* Cs2I3Rb in I4/mmm, No. 139: PBE (remark: without LO-TO splitting) highest phonon wavenumber at q = 0 (without LO–TO splitting) 65 1/cm
* wurtzite GeSi, biaxially strained by +3% in the (0001) plane: PET-OMat-S (machine-learned potential) (remark: without LO-TO splitting) highest phonon wavenumber at q = 0 (without LO–TO splitting) 382 1/cm [lab value: Si0.5Ge0.5 (diamond-type random alloy, Fd-3m): highest zone-centre phonon = 490 cm⁻¹ (film, 300 K, Raman scattering)]
* NiSi2 in Fm-3m, No. 225, shear strain of +1.5% between the [001] and [110] directions: LDA (remark: without LO-TO splitting) highest phonon wavenumber at q = 0 (without LO–TO splitting) 341 1/cm
* CdCl2-type Cl2Ni: vdW-DF-C09 (remark: without LO-TO splitting) highest phonon wavenumber at q = 0 (without LO–TO splitting) 275 1/cm
* BiGeS4Sb in I-4m2, No. 119: LDA (remark: without LO-TO splitting) highest phonon wavenumber at q = 0 (without LO–TO splitting) 231 1/cm
* Al2Co2Cu in R-3m, No. 166: PET-OMat-S (machine-learned potential) (remark: without LO-TO splitting) highest phonon wavenumber at q = 0 (without LO–TO splitting) 367 1/cm
* fluorite-type CoSi2 in Fm-3m, No. 225: LDA (remark: without LO-TO splitting) highest phonon wavenumber at q = 0 (without LO–TO splitting) 348 1/cm
* hcp Li in P63/mmc, No. 194: optB88-vdW (remark: without LO-TO splitting) highest phonon wavenumber at q = 0 (without LO–TO splitting) 318 1/cm